Computed values

1. MgNa$_2$SnSe$_4$ (magnesium sodium tin selenide) [#82]: HSE06 calculated E$_g$ (direct) 2.767 eV, hole effective mass (harmonic mean over directions) 0.647 m_e
2. thoreaulite (Ta$_2$SnO$_6$), -4.5% biaxial strain in the (010) plane, other dimensions held: DD-RSH-CAM calculated E$_g$ (direct) 3.189 eV
3. Ba1 Li2 O4 Si1 [#121]: GW (G0W0 from HSE06) calculated E$_g$ (direct) 7.579 eV, optical transition energy (median) 13.90 eV
4. C$_{14}$H$_8$Se$_2$ [#14], -1% biaxial strain in the (100) plane: evGW@r2SCAN calculated E$_g$ (direct) 4.523 eV
5. Sc$_2$O$_3$ (scandium oxide) [#194], on the lattice of Ga2O3: LC-ωPBE calculated E$_g$ (direct) 10.80 eV, G$_{Hill}$ 70.78 GPa, E$_{VRH}$ 199.8 GPa, elastic constant C$_{11}$ 555.9 GPa, elastic constant C$_{12}$ 476.4 GPa, elastic constant C$_{13}$ 225.1 GPa [measured: unstrained Sc2O3 (Ia-3): band gap 5.9 eV (single crystal), shear modulus 90.52 GPa (sonic resonance); unstrained Sc2O3 (cubic, Ia-3): Young's modulus 220 GPa (293 K)]
6. Ag2 Hf1 O6 S1 [#225], at 5 GPa: r2SCANh calculated E$_g$ (direct) 4.165 eV
7. AuVF$_6$ (gold vanadium fluoride) [#148], +1% uniaxial strain along [0001]: PBEsol calculated E$_g$ (direct) 0.734 eV
8. As2 Ge1 Te4 [#166], -2% uniaxial strain along [11-20]: HSE06 calculated E$_g$ (direct) 0.452 eV